First-principles data

Crystal	Symmetry	Method	Theoretical band gap [eV]	experiment
PdSe₂I₆	P1̄	r²SCAN+rVV10	0.81	-
Na2BePH	P21/m	HSE06	2.51	-
LiHgSCl	R3m	r²SCAN+rVV10	0.81	-
Li₂Eu₅O₈	C2/m	HSE06	0.54	-
hexagonal lanthanum oxysulfide	P3̄m1	GW (G0W0 from r²SCAN)	4.68	-
MnPaF₆	R3̄	HSE06	3.55	-
CaYNi	C2/m	r2SCAN	0.00	-
α-magnesium nitride	-	GW (G0W0 from r²SCAN)	3.29	band gap 2.8 eV
TlAgSnBr₆	P3̄1c	r²SCAN+rVV10	1.23	-
Mg2VSbO6	R3	HSE06	3.21	-
Eu₂O₂S	P3̄m1	r2SCAN	0.00	-
Ba8As5F	I-4	HSE06	1.48	-
V12Ga3Si	Pmmm	r2SCAN	0.00	-
diamond cubic Si	Fd-3m	HSE06	1.14	band gap 1.12 eV (adamantine, 300 K)
Rb₂Ge₂O₃	I2₁3	HSE06	2.55	-
Ca2RhO3	Immm	HSE06	0.00	-
La₂Ir₂Ge₂C	C2/m	HSE06	0.00	-
AgMnSe₂	R3m	HSE06	0.00	-
MnPd₃Cu₄	I4/mmm	r2SCAN	0.00	-
NiRhO₄	I4₁md	HSE06	0.00	-
CoScCl6	C2	HSE06	3.42	-
Ti₃VC₄	I4/mmm	r2SCAN	0.00	-
BaCu₂GaSe₄	I4̄2m	r2SCAN	0.00	-
Y₇GaS₅	Cmcm	HSE06	0.00	-
kotoite-type nickel orthoborate	-	GW (G0W0 from r²SCAN)	4.78	-
FeNi₄Ir	Cmmm	r2SCAN	0.00	-
FeNi4Cu2	C2/m	HSE06	0.00	-
Sr₃TiO₅	I4/mcm	HSE06	4.60	-
WFe₄Ni	F4̄3m	HSE06	0.00	-
H2BOF3	P21/c	HSE06	10.39	-
SrCo₂Fe(PO₄)₃	Imma	HSE06	2.66	-
YCo₃Ga₂	Cmmm	r2SCAN	0.00	-